α-As2Te3
functional: SCAN+rVV10
calculated bandgap: 0.5 eV
observed: band gap 1.0 eV (monoclinic, 0 K)

fluorite-type LaH2 in Fm-3m
functional: MS-PBEl
calculated bandgap: 0.0 eV
observed: band gap 0 eV (metallic, no gap)

intermetallic TiAuZn2 in F-43m, constrained to the TiPdZn2 lattice
functional: HSE12
calculated bandgap: 0.0 eV

intermetallic Li5Ag3 in Cmmm
functional: PBEsol+SOC
calculated bandgap: 0.0 eV